Formula; Space group; System; Theory; Result; expt.
Hf3 N6 V1 Zr2; P3m1; +2% biaxial strain in the (0001) plane; DFT-r2SCAN; "average DOS within approximately ±0.4 eV of the Fermi level 0.428 states/eV per atom; E_strain 16.48 meV per atom; mean biaxial stress (tension positive) 11.11 GPa"; -
Al3 B1 N2 P2; P3m1; -; vdW-DF2; E_f -0.8 eV/atom; -
Bi2 O1 S2; P4/nmm; at 2 GPa; DD-r2SCANH; computed E_gap 1.2 eV; Bi2 O1 S2 (P4/nmm): optical gap = 0.99 eV (from a Tauc plot that assumes a direct transition, at an unstated temperature, by diffuse reflectance, on a powder)
Li3 Mn1 Zn4; P4/mmm; -; MACE-MPA-0 (machine-learned potential); average volume per atom 15 Å³/atom; -
InGaZnO4; R3m; -; r2SCANh; computed lowest direct band-gap energy E_dir 2.621 eV; InGaZnO4 (R-3m): band gap = 3.5 eV (single crystal)
As4 Te3; R-3m; +1.2% biaxial strain in the (0001) plane; HSE06+D3(BJ); computed E_gap 0.0 eV; -
Sc4ZrN5; I4/m; +1% biaxial strain in the (100) plane; DFT-HSE06; average volume per atom 12 Å³/atom; -
Hf2 Ni1 Pt1 Si2; R3m; -; mBEEF; E_f -1.0 eV/atom; -